When H4ScNF4 in I4/mcm (under an applied pressure of 4 GPa) is calculated with PBE+D3(BJ), the computed smallest direct gap is 6.175 eV.
When Zn3Mg3N4 in P2/m is calculated with HSE06, the computed smallest direct gap is 1.832 eV.
We ran mBJ on alpha-quartz GeO2 in P3121 (under biaxial strain of +2.4% in the (0001) plane) and found that its computed smallest direct gap is 5.882 eV. When unstrained GeO2 (hexagonal, quartz type, P3121) is measured, the band gap is 6.6 eV.
We ran r2SCANh on the lead zirconium hafnium selenide Pb2ZrHfSe6 in Cm and found that its computed smallest direct gap is 2.214 eV.
We ran PBE on the sodium niobium selenide NaNbSe2 in P63/mmc (under biaxial strain of -2.4% in the (0001) plane) and found that its computed smallest direct gap is 1.227 eV.
When Al5BN6 in R3 (+2.4% uniaxial strain along [0001]) is calculated with HSE06@PBE, the computed smallest direct gap is 5.718 eV.
When the magnesium titanium sulfide MgTiS3 in P1 (shear strain of +0.75% between the [100] and [010] directions) is calculated with HSE06 (remark: doubtful: the differences between the cells may be largely numerical noise or rounding), the computed smallest direct gap is 0.950 eV.
When Ga2SeS in P-3m1 is calculated with GW (G0W0@PBE), the computed smallest direct gap is 2.210 eV.
We ran HSE06 on the lanthanum aluminum tantalum oxide LaAlTa2O8 in C2 (biaxially strained by +2% in the (100) plane, cell otherwise fixed) and found that its computed smallest direct gap is 5.006 eV.
When the barium lanthanum niobium oxide Ba2LaNbO6 in C2/m (under biaxial strain of -1% in the (001) plane) is calculated with PBEsol, the computed smallest direct gap is 3.249 eV.
When the zinc oxide ZnO in P42/mnm is calculated with HSE06@PBE, the computed smallest direct gap is 2.475 eV. Experimentally, ZnO (wurtzite, P63mc) has a band gap of 3.4 eV (300 K).
When the hafnium zirconium sulfide Hf2ZrS6 in C2/m (under biaxial strain of -1.5% in the (001) plane) is calculated with PBE0@PBE, the computed smallest direct gap is 2.412 eV.
When AlB5As6 in Pm (under biaxial strain of +3% in the (100) plane) is calculated with HSE06@PBE, the computed smallest direct gap is 1.416 eV.
When Ge3Si3N8 in C2 (uniaxial [001] strain of +2.4%, laterally clamped) is calculated with GLLB-SC, the computed smallest direct gap is 4.793 eV.
When the yttrium scandium indium nitride YSc4InN6 in C2/m (under biaxial strain of +0.8% in the (001) plane) is calculated with PBEsol, the computed smallest direct gap is 1.423 eV.
We ran PBEsol+D3(BJ) on Na2S in P63/mmc and found that its computed smallest direct gap is 1.922 eV.
When spinel GeFe2O4 (alternating spin-up and spin-down (001) planes) is calculated with r2SCAN+rVV10 (remark: doubtful: the gap is so narrow that the bands may be crossed or inverted), the computed smallest direct gap is 0.098 eV. In the lab, GeFe2O4 (spinel, Fd-3m) shows an optical gap of 2.3 eV (single crystal, approximate, optical absorption edge).
When K3Ca2SbO6 in Fddd (-3.6% [010] uniaxial strain) is calculated with HSE06@PBE, the computed smallest direct gap is 4.796 eV.
We ran r2SCAN on the lutetium gallium yttrium nitride LuGaYN3 in Imm2 (under an applied pressure of 12 GPa) and found that its computed smallest direct gap is 2.182 eV.
We ran LDA on wurtzite GaAs in P63mc and found that its computed smallest direct gap is 0.511 eV. In the lab, GaAs (F-43m) shows a band gap of 1.4 eV (300 K).
When Sn3Si in P-4m2 (-0.8% uniaxial strain along [110]) is calculated with MS2 (remark: doubtful: the gap is so narrow that the bands may be crossed or inverted), the computed smallest direct gap is 0.015 eV.
We ran PBE0 on Mg2ZrGeO6 in Pmm2 and found that its computed smallest direct gap is 5.054 eV.
We ran GW (G0W0@PBEsol) on Hf2SnSe6 in P-3m1 and found that its computed smallest direct gap is 1.475 eV.
When the yttrium niobium oxide YNbO4 in P21 is calculated with HSE06, the computed smallest direct gap is 4.384 eV. Experiment gives YNbO4 (monoclinic fergusonite, C2/c) a band gap of 4.55 eV (powder, UV-vis diffuse reflectance).
We ran GW (G0W0@PBEsol) on the aluminum oxide Al2O3 in R3m and found that its computed smallest direct gap is 6.663 eV. When Al2O3 (α (corundum), R-3c) is measured, the band gap is 9.0 eV (approximate value).
When HfGeO4 in C2/m is calculated with PBE0, the computed smallest direct gap is 6.452 eV.
When the Ba-Sn compound Ba3Sn2 in P43212 (-1% [001] uniaxial strain) is calculated with mBJ, the computed smallest direct gap is 0.814 eV.
When WSSe in P-6m2 is calculated with GW (G0W0@PBE), the computed smallest direct gap is 1.441 eV. Experiment gives WSSe (alloy, P63/mmc) an optical gap of 1.77 eV (1 layer, micro-photoluminescence peak).
We ran WC+SOC on CuSbOSe in R3m (under an applied pressure of 8 GPa) (remark: doubtful: the gap is so narrow that the bands may be crossed or inverted) and found that its computed smallest direct gap is 0.978 eV.
We ran PW91 on GeSi2O6 in C222 (under biaxial strain of +3% in the (001) plane) and found that its computed smallest direct gap is 4.697 eV.
When Ba2SeS in P4/mmm (under biaxial strain of +2.4% in the (001) plane) is calculated with GW (G0W0@LDA), the computed smallest direct gap is 3.181 eV.
When Cs2SnBr3I3 in Fmm2 (+4.5% shear strain between [001] and [010]) is calculated with MS2, the computed smallest direct gap is 0.736 eV. In experiments on unstrained Cs2SnBr3I3 (cubic, Fm-3m), the band gap is 1.43 eV.